Calculated properties

crystal; symmetry; system; theory; volume [Å³/atom]; measured
Nb₂O₅ (niobium(V) oxide); #12; -; r2SCAN; 17.4; volume 14.64 Å³/atom (diffraction)
Sr₂Pb₂Ge₂Sb₃As; #8; -; MACE-MPA-0 (machine-learned potential); 31.5; -
Ba₂CoGa; #160; -0.5% uniaxial strain along [11-20]; PET-OMat-S (machine-learned potential); 36.2; -
Bi₂H₂ClI₃; #156; -; LDA; 24.6; -
CaAu2Si; R-3m; -; optB88-vdW; 21.5; -
zinc-blende indium nitride; -; -2.4% biaxial strain in the (001) plane; r2SCAN; 15.4; unstrained InN (P63mc): volume 15.39 Å³/atom (diffraction)
In₂Te₂BrI; #8; -; optPBE-vdW; 39.8; -
AlB2-type molybdenum diboride; -; -; SevenNet-l3i5 (machine-learned potential); 8.9; volume 8.27 Å³/atom (diffraction)
In₂Ga₃P₄Sb; #160; -0.8% biaxial strain in the (0001) plane; PBE0; 23.8; -
Au₄Cu; #139; -; PET-OMat-S (machine-learned potential); 16.7; -
RbScSnBr6; P312; -; PBEsol; 37.5; -
SrCaAl2Si2O8F2; C2; -2.25% biaxial strain in the (010) plane; PET-OMAD-S (machine-learned potential); 10.7; -